First-principles data

crystal & symmetry & system & observed & theory & remark & volume per atom [Å³ per atom] \\
\hline
Ba3SiS4O & R3m & at 0.5 GPa & - & DFT (r2SCAN) & - & 27.7 \\
Rb2GeBr2I2 & I4/mmm & +1% biaxial strain in the (001) plane & - & DFT (r2SCAN) & - & 40.2 \\
TiPtO4 & Cmmm & - & - & SCAN+rVV10 & - & 10.6 \\
LaY$_{5}$Bi$_{6}$ & C2/m & -2.4% [100] uniaxial strain & - & DFT (PBEsol) & - & 30.9 \\
RuO$_{4}$ & C2/c & -1% (100) biaxial strain & - & r2SCAN+D3(BJ) & - & 14.3 \\
Na$_{2}$PbSiSe$_{4}$ & I$\bar{4}$2m & - & - & PET-MAD-S 1.6 (machine-learned potential) & - & 30.9 \\
In$_{5}$Ga$_{3}$As$_{5}$Sb$_{3}$ & R3m & -1.2% (0001) biaxial strain & - & DFT (r2SCAN) & - & 28.3 \\
wurtzite-derived Zn$_{2}$PN$_{3}$ & - & -2.4% [100] uniaxial strain & - & hybrid DFT (HSE06) & - & 10.4 \\
Fe2Co5Ni5 & C2/m & -1% biaxial strain in the (010) plane & - & EAM (force field) & - & 11.0 \\
In$_{4}$N$_{2}$PSb & Cm & - & - & rev-vdW-DF2 & - & 23.1 \\
LiZrNiIn & P4$_{2}$22 & - & - & SG4 & - & 16.3 \\
Ca2ScBiO6 & Fm-3m & - & - & LAK & - & 13.9 \\
Ir$_{7}$Al & I4/mmm & - & - & HSE12 & - & 13.9 \\
vacancy-ordered double perovskite Rb$_{2}$TeCl$_{6}$ & - & - & volume 29.66 Å³/atom (diffraction) & vdW-DF-cx & - & 29.8 \\
Ag$_{3}$In$_{2}$ & P$\bar{3}$m1 & - & - & WC & - & 20.5 \\
Ag$_{2}$CdGeO$_{3}$Se & Cm & - & - & MACE-MPA-0 (machine-learned potential) & - & 17.6 \\
Pb$_{3}$Zn$_{3}$S$_{2}$Se$_{4}$ & P3m1 & - & - & DFT (PBEsol) & - & 27.8 \\
AuCu$_{3}$ & Pmm2 & - & AuCu3 (Pm-3m): volume 13.08 Å³/atom (diffraction) & DFT (PBEsol) & - & 13.0 \\
CuCr$_{5}$Se$_{8}$ & F$\bar{4}$3m & +1.2% (001) biaxial strain & - & DFT (r2SCAN) & - & 20.7 \\
AuSbAs & P2$_{1}$3 & under 1 GPa pressure & - & DFT (r2SCAN) & - & 22.6 \\
gamma-TiAl & P4/mmm & - & - & DFT (r2SCAN) & - & 16.1 \\
Ag$_{2}$SbGaSe$_{4}$ & Aem2 & - & - & DFT (PBEsol) & - & 27.1 \\
Zr$_{3}$Ga$_{3}$Al$_{2}$ & Pmmm & +1.5% (100) biaxial strain & - & DFT (r2SCAN) & - & 18.5 \\
Zr$_{8}$Co$_{2}$N & C2/m & - & - & DFT (PBEsol) & - & 18.2 \\
Ti$_{3}$CoPt$_{2}$Si$_{3}$ & P3m1 & +2% (0001) biaxial strain & - & PET-OMAD-S (machine-learned potential) & - & 16.3 \\
ZnFe$_{2}$Se$_{4}$ & C2/m & - & - & PET-OMat-S (machine-learned potential) & doubtful: it relaxed to a cell whose proportions differ from the given one's by over 8% & 18.5 \\
Zr2Nb3Cr & R-3m & - & - & PET-OMat-S (machine-learned potential) & - & 19.1 \\
Mo$_{2}$S$_{3}$ & P2$_{1}$/m & +0.5% [010] uniaxial strain & unstrained Mo2S3 (P21/m): volume 16.48 Å³/atom (diffraction) & DFT (r2SCAN) & - & 16.7 \\
C$_{3}$H$_{6}$Cl$_{6}$Si$_{3}$ & P$\bar{1}$ & under 0.5 GPa pressure & C3H6Cl6Si3 (P-1) at ambient pressure: volume 17.37 Å³/atom (293 K, diffraction) & r2SCAN+D3(BJ)-ATM & - & 16.1 \\
CdZr$_{2}$Mo & P4/mmm & - & - & DFT (r2SCAN) & - & 20.3 \\
orthorhombic NiGe & Pnma & -1.5% [001] uniaxial strain & unstrained NiGe (Pnma): volume 13.40 Å³/atom (diffraction) & DFT (r2SCAN) & - & 13.2 \\
TaMoN & P4/nmm & - & volume 12.34 Å³/atom (diffraction) & rSCAN & - & 12.3 \\